Simulation summary

Formula  Symmetry  Case  measured  Method  Result
(001) alpha-iron disilicide surface  -  thickness t = 10.2 Å  bulk FeSi2 (β, Cmce): band gap 0.85 eV (direct)  r²SCAN+rVV10  calculated band gap 0.00 eV
monoclinic InLa$_{4}$Ge  #11  neutral interstitial lanthanum, 24-atom supercell, referenced to the pure elements  -  PET-OMat-S (machine-learned potential)  formation energy 0.61 eV
tetragonal InNi$_{2}$U$_{2}$  #127  -  a = 7.374 Å (X-ray diffraction)  PBEsol  lattice constant a 7.443 Å; lattice constant c 3.289 Å; density 12.91 g/cm³; mean distance to the nearest neighbour 2.737 Å; shortest distance between two atoms 2.692 Å
Zr$_{3}$Se  -  (110)-oriented film, thickness ≈ 8 Å, Hf substituted for the outermost Zr  -  BLYP  work function 2.72 eV
(001) monoclinic strontium zirconate surface  #15  thickness t = 11.1 Å  -  optB88-vdW  calculated smallest direct gap 3.617 eV
monoclinic RhSbS$_{3}$  #11  -  -  r²SCAN+D3(BJ)  formation energy -0.48 eV/atom
(010) monoclinic UNa$_{2}$O$_{3}$ surface  #12  thickness t = 10.2 Å  -  HSE06  calculated band gap 0.95 eV
W5MoN6  P3m1  -  -  HSE06  density of states within about 0.4 eV of the Fermi level 0.536 states/eV per atom
orthorhombic HfSiC$_{2}$  #26  -  -  r2SCAN  volume 12.7 Å³/atom
AgCu2PS4  Pmn21  -  -  M06-SX  calculated widest gap near the Fermi level 2.736 eV; calculated gap between filled and empty levels 2.736 eV
La4AsPTe2  Pmm2  -  -  PBEsol  volume 30.1 Å³/atom
tetragonal Sn$_{4}$In$_{4}$Ru$_{3}$Mn  #75  -  -  MACE-MPA-0 (machine-learned potential)  bulk modulus 76 GPa